Computed values

With a Pourbaix diagram (r2SCAN, with tabulated energies of ions and oxides), we obtain for Pt5Cu4Sb (P-1) a dissolved plus gaseous atom fraction on an O- and H-free basis (pH = 1, E = 0.8 V) of 40 %, a Pilling–Bedworth ratio for the O-containing solids formed at pH 1 and 0.8 V of 0.3 and a Pourbaix decomposition energy at pH 1 and 0.8 V of 0.55 eV per atom.
With r2SCAN+D4, we obtain for PNH3Cl3 (P21/m) an atomic volume of 15.8 Å^3/atom.
With r2SCAN+U, we obtain for MgVF4 (Cmmm) a largest atomic magnetic moment of 2.28 μB, a μ_0M of 0.00 T and a min(E_non-FM) − E_FM of -25 meV per magnetic atom.
Calculations on LaCrSe2Cl (Cmcm) with DFT-r2SCAN yield a largest atomic magnetic moment of 3.58 μB, a μ_0M of 0.00 T and a min(E_non-FM) − E_FM of -16 meV per magnetic atom.
With DFT-r2SCAN, we obtain for Ti3NTe (Cmcm) a mass per unit volume of 6.30 g/cm³, a ΔE vs. competing phases of 107 meV atom⁻¹, a cohesion energy of 5.31 eV per atom and a Fermi-level density of states of 0.79 per eV per atom.
With DFT-PBE, we obtain for La3V4O12 (Pmmm) (no spin) a mass per unit volume of 5.95 g/cm³, a cohesion energy of 6.62 eV per atom and a Fermi-level density of states of 0.43 per eV per atom.
With DFT-r2SCAN, we obtain for YbLuGa4Al2 (P4/mmm) a bulk modulus K of 77 GPa.
Calculations on FeTiN2 (P63/mmc) with DFT-r2SCAN yield a bulk modulus K of 254 GPa.
With DFT-r2SCAN, we obtain for NaSnN (P63mc) a mass per unit volume of 4.95 g/cm³ and a cohesion energy of 3.22 eV per atom.
Calculations on CrBO3 (C2/c) with DFT-PBE yield a formation energy from the elements of -2.12 eV per atom.
Calculations on rhombohedral BaTiO3 with DFT-r2SCAN yield a shear modulus μ of 52 GPa and a Young modulus of 135 GPa. When BaTiO3 (P4mm) is measured, the shear modulus is 38 GPa (ceramic, 298 K, about 99% dense, ultrasonic) and the Young's modulus is 110 GPa.
With r2SCAN+rVV10, we obtain for SeS2 (C2) an atomic volume of 25.4 Å^3/atom.